Simulation summary

formula  space group  case  functional  remark  average volume per atom [Å^3/atom]  experiment
ordered Si0.125Ge0.875  P-43m  +2% biaxial strain in the (110) plane  MACE-MPA-0 (machine-learned potential)  -  24  -
ordered Si1.5Sn0.5C  P3m1  -2.4% biaxial strain in the (0001) plane  DFT-PBE  -  15  -
YNb  Cm  -  LAK  -  26  -
perovskite RbFeF3  -  -  PET-OMat-S+D3(BJ) (machine-learned potential)  not the ground state  15  -
SnGeSi2O8  I-4m2  -  rigid-ion Morse (force field)  -  10  -
Zn4WO7  F-43m  -  SevenNet-l3i5 (machine-learned potential)  -  14  -
ordered Ta0.5Nb0.5C  P-6m2  -  DFT-r2SCAN  -  13  -
LiF  I4/mmm  -  rev-vdW-DF2  -  10  LiF (Fm-3m): volume 8.17 Å³/atom (diffraction)